With PET-OMat-S (machine-learned potential), we obtain for K4CdP2 [#166] (remark: without LO-TO splitting) a top zone-centre optical mode of 325 1/cm. Experiment gives K4CdP2 (R-3m) a highest zone-centre phonon of 355 cm⁻¹ (powder, far-infrared absorption).
Calculations on YSc3AlN5 [Cm] with PET-OMAD-S (machine-learned potential) (remark: without LO-TO splitting) yield a top zone-centre optical mode of 658 1/cm.
With PET-OMat-S (machine-learned potential), we obtain for Pb7S5Te2 [#12] (remark: without LO-TO splitting) a top zone-centre optical mode of 204 1/cm.
Calculations on BiPO2Se2 [#65] with MACE-MPA-0 (machine-learned potential) (remark: without LO-TO splitting) yield a top zone-centre optical mode of 643 1/cm.
With rVV10, we obtain for AlB3N2As2 [#25] (remark: without LO-TO splitting) a top zone-centre optical mode of 1339 1/cm.
Calculations on TiS2 [#164] (+1.2% uniaxial strain along [1-100]) with LDA (remark: without LO-TO splitting) yield a top zone-centre optical mode of 390 1/cm.
Calculations on cubic K3Sb [Fm-3m] (at 1.5 GPa) with MACE-MPA-0 (machine-learned potential) (remark: without LO-TO splitting) yield a top zone-centre optical mode of 142 1/cm.
With PBE, we obtain for R8 Si (+2% biaxial strain in the (0001) plane, other dimensions held) (remark: without LO-TO splitting) a top zone-centre optical mode of 440 1/cm. Experiment gives unstrained Si (diamond cubic, Fd-3m) a highest zone-centre phonon of 520 cm⁻¹ (single crystal, micro-Raman).